Calculated properties

With r2SCAN+rVV10, harmonic, we obtain for Pd₂AgNa₃Te₄ [Pmn2₁, orthorhombic] a r2SCAN frequency of the lowest optical mode at Γ (negative values denote imaginary frequencies) of 21 cm-1, a r2SCAN maximum zone-center phonon frequency without the nonanalytic correction of 203 cm-1, a lowest phonon frequency at cell-doubling wave vectors from r2SCAN (negative values denote imaginary modes) of 13 cm-1, a largest imaginary phonon frequency (r2SCAN, given as negative, 0 if none) of 0 cm-1, a highest r2SCAN phonon frequency of 208 cm-1 and a first moment of the normalized r2SCAN phonon density of states of 114 cm-1. Measurements on ZrO2 (monoclinic, P21/c) find a highest zone-centre phonon of 753 cm⁻¹ (powder, Raman spectroscopy). Calculations on cotunnite-type ZrO₂ [Pnma, orthorhombic] with r2SCAN, harmonic yield a r2SCAN frequency of the lowest optical mode at Γ (negative values denote imaginary frequencies) of 112 cm-1, a r2SCAN maximum zone-center phonon frequency without the nonanalytic correction of 691 cm-1, a lowest phonon frequency at cell-doubling wave vectors from r2SCAN (negative values denote imaginary modes) of 74 cm-1, a largest imaginary phonon frequency (r2SCAN, given as negative, 0 if none) of 0 cm-1, a highest r2SCAN phonon frequency of 714 cm-1 and a first moment of the normalized r2SCAN phonon density of states of 384 cm-1. With r2SCAN, harmonic, we obtain for MgZrB₂O₆ [R3̄, rhombohedral] a r2SCAN frequency of the lowest optical mode at Γ (negative values denote imaginary frequencies) of 174 cm-1, a r2SCAN maximum zone-center phonon frequency without the nonanalytic correction of 1236 cm-1, a lowest phonon frequency at cell-doubling wave vectors from r2SCAN (negative values denote imaginary modes) of 103 cm-1, a largest imaginary phonon frequency (r2SCAN, given as negative, 0 if none) of 0 cm-1, a highest r2SCAN phonon frequency of 1396 cm-1 and a first moment of the normalized r2SCAN phonon density of states of 537 cm-1. With r2SCAN, harmonic, we obtain for OsTaB [Pmma, orthorhombic] a r2SCAN frequency of the lowest optical mode at Γ (negative values denote imaginary frequencies) of 88 cm-1, a r2SCAN maximum zone-center phonon frequency without the nonanalytic correction of 588 cm-1, a lowest phonon frequency at cell-doubling wave vectors from r2SCAN (negative values denote imaginary modes) of -84 cm-1, a largest imaginary phonon frequency (r2SCAN, given as negative, 0 if none) of -84 cm-1 and a highest r2SCAN phonon frequency of 675 cm-1.